1. gallium phosphide (P-6m2): MS-B86bl cell volume per atom 17.4 Å³/atom; vs measured: GaP (F-43m): volume = 20.24 Å³/atom (diffraction)
2. Al3Ni2IrY3 (P-62m): r2SCAN cell volume per atom 18.6 Å³/atom